Calculated properties

DFT-r2SCAN gives BaSr2CaSb2O in No. 107 an a of 4.987 angstrom, a lattice constant c of 17.68 angstrom, a volumetric mass density of 4.622 g/cm3 and a mean nearest-neighbor separation of 2.833 angstrom. MACE-MPA-0 (machine-learned potential) gives HfZr2VN4 in C2 a compression modulus of 241 GPa. optB88-vdW predicts that ZrNbSi2Bi2 in No. 99 (remark: doubtful) has an average DOS within approximately ±0.2 eV of the Fermi level of 0.322 states/eV per atom. HISS predicts that C5H10N10S2 in No. 2 has a calculated direct band gap of 2.582 eV. DFT-PBEsol gives Cu8Sn3 in C2/m (on the lattice of Ag8Sn3) an average DOS within approximately ±0.4 eV of the Fermi level of 0.327 states/eV per atom. DFT-PBEsol predicts that NdAuIn3 in I4mm has a calculated energy gap of 0.0 eV. DFT-HSE06 gives W2CrTe4Se2 in No. 156 (ferromagnetic (0001) planes stacked antiferromagnetically) a largest single-site spin moment (m_max) of 3.155 Bohr magnetons. r²SCAN+SOC gives TiRh2Al in Fm-3m an average DOS within approximately ±0.2 eV of the Fermi level of 0.754 states/eV per atom. BEEF-vdW gives HfSn4S8Se2 in C2/m (remark: doubtful: it includes the strain energy of another functional's geometry) a formation energy from the elements of -0.6 eV atom⁻¹. DSH gives C18H12Br4 in No. 2 (under 6 GPa pressure) (remark: doubtful: the k-mesh, or the interpolation on it, may be too coarse) a calculated energy gap of 2.0 eV. DFT-PBEsol gives NbMn3Te4 in No. 215 a volumetric mass density of 5.889 g/cm3, a mean nearest-neighbor separation of 2.667 angstrom, an a of 6.005 angstrom and a mean distance d_avg of the 6 nearest atoms from the Mn site of 2.771 angstrom. HSEsol predicts that Zr3AlTe in No. 63 has an average DOS within approximately ±0.2 eV of the Fermi level of 0.544 states/eV per atom. rev-vdW-DF2 gives AsSeCl in No. 11 a m_h* (harmonic average over directions) of 1.478 m0, a G_Hill of 13.69 GPa, an E_Hill of 34.82 GPa, a median photon energy of the optical transitions of 3.735 eV and a Poisson's ratio (Hill) of 0.272. DFT (LDA) predicts that MnGaAl2 in No. 139 (remark: without LO-TO splitting) has a highest-frequency Γ mode without LO–TO splitting of 402 cm⁻¹. Stillinger-Weber (force field) predicts that CdZn5S6 in No. 146 (ε_[11-20] = +3%, uniaxial) has an elastic strain energy of 4.447 meV per atom and a uniaxial normal stress (compression negative) of 2.348 GPa. HISS gives carbon disulfide in No. 60 (under 0.5 GPa pressure) (remark: doubtful) a conduction-band effective mass of 1.23 m0. mBEEF gives Hf2ZrSiO8 in No. 111 a median photon energy of the optical transitions of 9.702 eV. DFT-PBEsol gives RuRhNi3Al5 in No. 99 an average DOS within approximately ±0.2 eV of the Fermi level of 0.441 states/eV per atom. r²SCAN+rVV10 gives SnCdSeTe in No. 186 a conduction-band effective mass of 0.13 m0. vdW-DF-cx gives WVSTe3 in No. 156 an average DOS within approximately ±0.4 eV of the Fermi level of 0.364 states/eV per atom, a spin polarisation in the vicinity of the Fermi level of -15.81 % and a largest single-site spin moment (m_max) of 0.968 Bohr magnetons. WC predicts that manganese gallium selenide in No. 82 (uniaxial strain ∥ [001]: +1%, transverse dimensions constant) has a largest single-site spin moment (m_max) of 4.199 Bohr magnetons. In the lab, unstrained MnGa2Se4 (I-4) shows an ordered moment of 4.8 μB (for Mn, neutron powder diffraction at 4.2 and 3 K). mBEEF gives Rh4As4Te3Se in No. 146 (remark: doubtful: it includes the strain energy of another functional's geometry) a formation energy from the elements of -0.6 eV atom⁻¹. DFT-r2SCAN gives InGa5Al2P2As6 in No. 42 (-1.5% (001) biaxial strain) a V/N of 22 Å³ per atom. PET-OMat-S (machine-learned potential) gives Sc6Ru3Zn3BC2 in No. 12 a V/N of 16 Å³ per atom.